{"formula": "monoclinic Th3B2C3", "sg": "P2/m, #10", "case": "uniaxial [001] strain of -1%", "measured": "Th3B2C3 (P2/m): a = 3.703 Å (single crystal, single-crystal X-ray diffraction, on the paper's own axes); unstrained Th3B2C3 (P2/m): density 9.94 g/cm³ (from unit cell)", "xc": "r²SCAN", "lattice parameter a [Å]": 3.754, "lattice constant b [Å]": 3.798, "c-axis lattice parameter [Å]": 9.156, "density [g/cc]": 9.725, "average distance from each atom to its closest neighbor [Å]": 2.058, "shortest center-to-vertex distance in the Th coordination polyhedron [Å]": 2.486}
{"formula": "beta′-NbRu", "case": "uniaxial [110] strain of +2.4%", "xc": "GGA-PBEsol", "D(E) averaged from about 0.2 eV below to about 0.2 eV above EF [states/eV per atom]": 1.166, "Fermi velocity averaged over the Fermi surface [10⁵ m/s]": 4.557, "stress along the uniaxial loading direction (positive for tension) [GPa]": 3.871}